crystal, space group, case, functional, result, lab value
Ni2GaSbO6, "R3, No. 146", -, r²SCAN+U, B/G ratio 2.14; longitudinal speed of sound 7.10 km/s; transverse speed of sound 3.81 km/s; mean sound speed 4.26 km/s; T_D 582 K; minimum lattice thermal conductivity 1.7 W m-1 K-1, -
Li6NBr3, P21/c, -, r2SCAN, volume 18 A^3/atom, Li6NBr3 (Fm-3m): volume 17.59 Å³/atom (diffraction)
Ca3La2Mg4, P-3m1, -, r2SCAN, worst-axis ρ_0λ 28.4 ×10⁻¹⁶ Ω m²; spin polarization of the current -7 %, -
ThRuIn, "C2/m, No. 12", -, r2SCAN, mean Bader charge on thorium atoms 1.48 e; mean Bader charge on ruthenium atoms -1.22 e; mean Bader charge on indium atoms -0.26 e, -
Ti5Ta4W2, "P-1, No. 2", -, r2SCAN, Fermi-level DOS including spin-orbit effects 1.23 per eV per atom; binding energy per atom relative to free atoms (SOC included) 6.19 eV atom⁻¹, -
SrNiGe3, "I4mm, No. 107", -, r2SCAN, Sr-site V_zz 1.38 ×10²¹ V/m²; η of the EFG at Sr 0.00; abs(C_Q) for Sr 10.2 MHz; highest ν_NQR(Sr) 1.69 MHz; Ni-site V_zz -2.10 ×10²¹ V/m²; η of the EFG at Ni 0.00, -
Cs3Ag2VCl9, "P-3m1, No. 164", -, r²SCAN+U+rVV10, volume 27 A^3/atom, -
PbTaS2, "P6_3/mmc, No. 194", -, r2SCAN, absorption cross section per unit volume of a small sphere in water from 400 to 700 nm 17 μm²/μm³; absorption cross section per unit volume of a small sphere in water from 700 to 1350 nm 9.0 μm²/μm³, -
CsGdCdTe3, "Cmcm, No. 63", -, r²SCAN+rVV10, compression modulus 22 GPa, -
Rb2SeI4, I4/mmm, -, HSE06, theoretical bandgap energy 2.3 eV, -
C11H23N3OS2, "P-1, No. 2", -, r²SCAN+rVV10 shifted to the HSE06 gap, RI (long-wavelength limit) 1.73; high-frequency dielectric constant ε_∞ 3.00; refractive index at 589 nm 1.77; optical anisotropy Δn in the long-wavelength limit 0.139; 589 nm birefringence 0.165; reciprocal dispersive power 29, -
SrPd4P2, "Cmmm, No. 65", -, r2SCAN, mean Bader charge on strontium atoms 1.41 e; mean Bader charge on palladium atoms -0.19 e; mean Bader charge on phosphorus atoms -0.33 e, -
Li2Cu2US4, "C2/m, No. 12", -, r2SCAN, "b-axis hole mass m_h,b 0.49 m0; hole effective mass along the c axis 15 m0", -
Ti6MnGa2, "P-62m, No. 189", -, r2SCAN, maximum spin moment within an atomic sphere 2.14 Bohr magnetons, -
Mg2Ru5SiP2, P4/mbm, -, r2SCAN, volume 14 A^3/atom, -
NbTe2 (niobium(IV) telluride), "R3m, No. 160", -, r²SCAN+rVV10, Nb-site V_zz -7.64 ×10²¹ V/m²; η of the EFG at Nb 0.00; abs(C_Q) for Nb 59.1 MHz; highest ν_NQR(Nb) 9.85 MHz, -
Y2Fe, "I4/mmm, No. 139", -, r²SCAN+rVV10, bandwidth of hyperbolic dispersion 0.00 eV; average interband ε₂ between 800 and 2500 nm 31, -
C7H6AgF3N4O3S, "P2_1, No. 4", -, r²SCAN+rVV10 shifted to the HSE06 gap, "index of refraction for b-polarized light (589 nm) 1.56; 589 nm refractive index along an indicatrix axis inclined at 22° to a 1.77; n (λ = 589 nm, E at 22° to c) 1.86", -
MnSi3P3, P21, -, r2SCAN, saturation magnetisation μ_0M_s 0.20 T; spin polarization at E_F -100 %, -
C17H11ClO2, "P2_1, No. 4", -, HSE06, theoretical bandgap energy 3.1 eV, -
MnPd12Zn3, P4/mmm, -, r2SCAN, net magnetization 0.3 μB per atom, -
Nb6MnFe, "I4/mmm, No. 139", -, r2SCAN, maximum spin moment within an atomic sphere 2.78 Bohr magnetons, -
Ba2CaO2F2, "I4/mmm, No. 139", -, HSE06, theoretical bandgap energy 4.3 eV, -
ScFe2C2, Fddd, -, r2SCAN, Drude plasma frequency 3.03 eV; Fermi velocity v_F (rms) 2.41 ×10⁵ m/s; ρ_0λ product 14.6 ×10⁻¹⁶ Ω m²; minimum plasma frequency 2.33 eV; largest principal plasma frequency 3.76 eV; ρ × λ (best axis) 9.74 ×10⁻¹⁶ Ω m², -
NiSn3F9, "Cc, No. 9", Sn-119 Mossbauer data, r2SCAN, average isomer shift relative to CaSnO3 or SnO2 3.09 mm/s, -
Co4GaAl3, "Pmmm, No. 47", -, r2SCAN, reflectance at 450 nm 40 %; reflectance at 550 nm 50 %; reflectance at 633 nm 53 %; reflectance at 650 nm 53 %, -
Ba3CeSn2O9, "P-3m1, No. 164", -, r2SCAN, mean Bader charge on barium atoms 1.59 e; mean Bader charge on cerium atoms 2.32 e; mean Bader charge on tin atoms 2.55 e; mean Bader charge on oxygen atoms -1.35 e, -
Sc6Pd5Bi, "Immm, No. 71", -, r2SCAN, L* 65; color coordinate a* 8; b* 6; C* (CIELAB color) 10, -
Sr2LaTa3O11, "Immm, No. 71", -, r²SCAN shifted to the HSE06 gap, RI (long-wavelength limit) 2.00; high-frequency dielectric constant ε_∞ 4.01; refractive index at 589 nm 2.05; optical anisotropy Δn in the long-wavelength limit 0.039; 589 nm birefringence 0.043; reciprocal dispersive power 33, -
Sn4SbTe3, "I4/mmm, No. 139", -, r²SCAN+rVV10, G 24.2 GPa; Young modulus 62.5 GPa; Poisson ratio 0.29; calculated density 6.64 g/cm³; hydrostatic bulk modulus 49.0 GPa; elastic anisotropy index Aᵁ 2.0, -
La6Mg2N, "Fm-3m, No. 225", -, r2SCAN, interband ε_2 at 3 eV 6.6; interband ε_2 at 5 eV 2.9, -
MgNi4Si2, I4/mcm, -, r2SCAN, mean Bader charge on magnesium atoms 1.62 e; mean Bader charge on nickel atoms -0.57 e; mean Bader charge on silicon atoms 0.33 e, -